crystal	symmetry	system	experiment	functional	remark	result
Ba2AlNbO6	Fm-3m, No. 225	-	-	HSE06+BSE	-	binding energy of the lowest direct exciton 0.785 eV; refractive index at 589 nm with excitons 2.259
ordered Si0.1Ge0.9	I-4m2, No. 119	uniaxially strained by +0.8% along [110]	-	LDA	without LO-TO splitting	highest zone-center phonon 399 cm⁻¹
SrBiBS4	C2/m, No. 12	under biaxial strain of +2.4% in the (100) plane	-	GGA-PBEsol	-	energy relative to the unstrained cell 6.176 meV/atom; mean in-plane stress, positive in tension 1.705 GPa
RuIn3	P4_2/mnm, No. 136	+2% biaxial strain parallel to (110), zero out-of-plane strain	-	HSE06	-	calculated smallest direct gap 0.990 eV; energy relative to the unstrained cell 11.81 meV/atom; mean in-plane stress, positive in tension 4.044 GPa
Nb4C3N	P4/mmm, No. 123	-	-	HSE06	doubtful: it includes the strain energy of another functional's geometry	formation energy -0.8 eV per atom
Sr2Cu2TiSe5	C2/m	-	-	GGA-PBEsol	-	elastic Debye temperature 254.6 K
LaLuNb2O8	Cm, No. 8	-	-	HSE06	-	calculated smallest direct gap 4.549 eV
antifluorite Mg2Si	-	under biaxial strain of +2% in the (001) plane	unstrained Mg2Si (Fm-3m): volume 21.22 Å³/atom (diffraction)	r²SCAN	-	volume 22 Å³ per atom